Simulation summary

Ti$_{3}$Co$_{2}$Ir$_{3}$ [P$\bar{6}$2m, hexagonal], -2.4% uniaxial strain along [0001]; r2SCAN meta-GGA; a: 6.629 angstrom; c: 2.837 angstrom; density: 12.89 g/cc; ⟨d$_{NN}$⟩: 2.508 angstrom; shortest Ir–neighbor distance in the first coordination shell: 2.590 angstrom; largest Ir–ligand distance in the first coordination shell: 2.837 angstrom
ordered Pd$_{5}$Zn$_{0.5}$Hg$_{0.5}$ [C2/m, monoclinic]; r²SCAN+SOC; density of electronic states g(E) within roughly 0.4 eV on either side of the Fermi level: 1.118 states/eV per atom
ScInSb$_{2}$S$_{6}$ [R3m, rhombohedral], -1.5% biaxial strain in the (0001) plane; rVV10; strain energy per atom: 4.061 meV/atom; mean in-plane normal stress in the tension-positive convention: -1.849 GPa
scheelite-type HfSiO$_{4}$ [I4$_{1}$/a, tetragonal], -1.2% biaxial strain in the (110) plane; GGA-PBEsol; cell volume per atom: 9.5 Å^3/atom [experiment: unstrained HfSiO4 (I41/amd): volume 10.73 Å³/atom (diffraction)]
MgGeP$_{2}$ [I$\bar{4}$2d, tetragonal], -1% biaxial strain in the (100) plane; HSE06 hybrid DFT; calculated E$_{g}$: 2.03 eV [experiment: unstrained MgGeP2 (sphalerite, F-43m): band gap 2.0 eV]
SrZrPd$_{2}$ [P4/mmm, tetragonal], -1% biaxial strain in the (001) plane; GGA-PBEsol (remark: doubtful: the k-mesh, or the interpolation on it, may be too coarse); cell volume per atom: 21.2 Å^3/atom
Sn3Si2 [Imm2]; r2SCAN meta-GGA; density: 4.781 g/cc; ⟨d$_{NN}$⟩: 2.605 angstrom; a: 4.303 angstrom; b: 4.327 angstrom; c: 30.77 angstrom; average Sn-site bond length (4 nearest neighbors): 2.699 angstrom
ordered ZnS$_{0.5}$Se$_{0.5}$ [P$\bar{4}$m2, tetragonal]; PBEsol on HSE06 bands + spin-orbit coupling; one-third of the trace of the electron mobility tensor at 300 K: 517.2 cm2/V·s; ab-plane electron mobility μ$_{e}$ at T = 300 K: 513.4 cm2/V·s; mobility of electrons parallel to the c axis at T = 300 K: 524.6 cm2/V·s; orientation-averaged mobility of holes at 300 K: 62.46 cm2/V·s; basal-plane hole mobility at 300 K: 68.75 cm2/V·s; out-of-plane (c-axis) hole mobility at 300 K: 49.87 cm2/V·s
K$_{2}$PtS$_{2}$ [Cmc2$_{1}$, orthorhombic], at 1 GPa; MACE-MPA-0 (machine-learned potential); cell volume per atom: 24.8 Å^3/atom [experiment: K2PtS2 (Immm) at ambient pressure: volume 23.82 Å³/atom (diffraction)]
MgZn$_{2}$S$_{2}$Se [P3m1, trigonal]; r²SCAN+D3(BJ) (remark: doubtful: it includes the strain energy of another functional's geometry); formation energy from the elements: -1.18 eV/atom
LiCaRuGa$_{3}$ [R3m, rhombohedral]; DFT-LDA; density of electronic states g(E) within roughly 0.2 eV on either side of the Fermi level: 0.625 states/eV per atom
HfPtS$_{4}$ [P$\bar{3}$m1, trigonal], +2% biaxial strain in the (0001) plane; HSE06+D3; calculated E$_{g}$: 1.53 eV
HfFe$_{4}$Pd [F$\bar{4}$3m, cubic]; MACE-MPA-0 (machine-learned potential); isotropic aggregate V$_{P}$: 5.497 km/s; aggregate shear-wave velocity V$_{S}$: 2.940 km/s; Debye temperature from elastic wave velocities: 408.4 K
MgAg$_{2}$SnSe$_{4}$ [P$\bar{4}$2m, tetragonal], -3% uniaxial strain along [001]; GGA-PBEsol; density of electronic states g(E) within roughly 0.2 eV on either side of the Fermi level: 0.089 states/eV per atom; strain energy per atom: 1.727 meV/atom; tension-positive uniaxial stress: -0.661 GPa
NaAlP$_{2}$Se$_{4}$S$_{2}$ [P1, triclinic]; r²SCAN+D3(BJ); electron effective mass: 0.42 m0
Ga$_{2}$InNSb$_{2}$ [Imm2, orthorhombic]; DFT-LDA (remark: without LO-TO splitting); highest phonon wavenumber at q = 0 (without LO–TO splitting): 591 cm⁻¹